First-principles data

According to DFT (PBE), tantalum [Im$\bar{3}$m, cubic] (at a pressure of 20 GPa) has a volume per atom of 16.8 Å^3/atom. In the lab, Ta (Im-3m) at ambient pressure shows a volume of 18.01 Å³/atom (diffraction). According to CHGNet 0.3.0 (machine-learned potential), half-Heusler TaFeSb [F-43m] (+1.5% uniaxial strain along [110]) has a volume per atom of 18.0 Å^3/atom. According to Stillinger-Weber (force field), HgCd$_{3}$Te$_{4}$ [Cm, monoclinic] (+2% (100) biaxial strain) has a volume per atom of 34.7 Å^3/atom. According to GFN1-xTB (tight binding), SnGe [P3m1, trigonal] (+1% (0001) biaxial strain) has a volume per atom of 28.9 Å^3/atom. At the PET-OMat-S+D3(BJ) (machine-learned potential) level, Li2TaNbO6 [R3] (+0.8% uniaxial strain along [0001]) shows a volume per atom of 10.7 Å^3/atom. According to PET-OMat-S (machine-learned potential), SnCu$_{4}$N$_{4}$ [P$\bar{4}$3m, cubic] has a volume per atom of 12.1 Å^3/atom. At the DFT (PBEsol) level, RbBiO2 [R-3m] shows a volume per atom of 18.3 Å^3/atom. At the DFT (PBEsol) level, NiIrDy$_{2}$ [Fm$\bar{3}$m, cubic] (uniaxial strain ∥ [001]: +1.5%) shows a volume per atom of 18.7 Å^3/atom. At the DFT-LDA level, boron nitride [P$\bar{6}$m2, hexagonal] (+3% (0001) biaxial strain) shows a volume per atom of 9.1 Å^3/atom. Experimentally, unstrained BN (F-43m) has a volume of 5.91 Å³/atom (diffraction). At the DFT (PBE) level, In2GaAlAs4 [Pm] shows a volume per atom of 26.5 Å^3/atom. According to GFN1-xTB (tight binding), In$_{2}$PAs [P$\bar{4}$m2, tetragonal] has a volume per atom of 27.2 Å^3/atom. At the MACE-MPA-0+D3(BJ) (machine-learned potential) level, silver sulfide [Cmcm, orthorhombic] (uniaxial strain ∥ [100]: +3%) (remark: doubtful: it relaxed to a cell whose proportions differ from the given one's by over 8%) shows a volume per atom of 19.1 Å^3/atom. When unstrained Ag2S (P21/c) is measured, the volume is 18.95 Å³/atom (diffraction). According to LDA+U, KLaHf2O6 [Fm-3m] has a volume per atom of 13.4 Å^3/atom. At the SevenNet-0 (machine-learned potential) level, NiCoHf$_{3}$Si$_{3}$ [Amm2, orthorhombic] (+1.6% (001) biaxial strain) shows a volume per atom of 15.4 Å^3/atom. According to PET-MAD-S 1.6 (machine-learned potential), GeWO$_{5}$ [I4mm, tetragonal] (at a pressure of 3 GPa) has a volume per atom of 15.6 Å^3/atom. According to PET-MAD-S 1.6 (machine-learned potential), Nb$_{4}$TaN$_{5}$ [Amm2, orthorhombic] (-1.6% (001) biaxial strain) has a volume per atom of 10.6 Å^3/atom. At the r2SCAN meta-GGA level, Sn$_{5}$Ge$_{3}$ [Cm, monoclinic] (ordered Cm structure with 50% unlike-atom pairs) shows a volume per atom of 30.4 Å^3/atom. According to MACE-MPA-0 (machine-learned potential), PbAl$_{2}$SrO$_{6}$ [R32, rhombohedral] has a volume per atom of 11.1 Å^3/atom. According to r2SCAN meta-GGA, SnGe$_{3}$C$_{4}$ [R$\bar{3}$m, rhombohedral] has a volume per atom of 13.4 Å^3/atom. At the PET-OMAD-S+D3(BJ) (machine-learned potential) level, BaPbSn2O6 [Amm2] shows a volume per atom of 13.6 Å^3/atom. At the PET-OMat-S (machine-learned potential) level, PtCoFe$_{2}$B$_{2}$ [Pma2, orthorhombic] shows a volume per atom of 9.9 Å^3/atom. At the DFT (PBE) level, 2H-copper indium oxide shows a volume per atom of 14.2 Å^3/atom. Measurements on CuInO2 (R-3m) find a volume of 13.60 Å³/atom (diffraction). According to DFT (PBEsol), LiSbOSe [R3m] has a volume per atom of 16.9 Å^3/atom. According to WC, alpha-titanium monoxide [C2/m, monoclinic] has a volume per atom of 10.5 Å^3/atom. When TiO (C2/m) is measured, the volume is 10.80 Å³/atom (diffraction).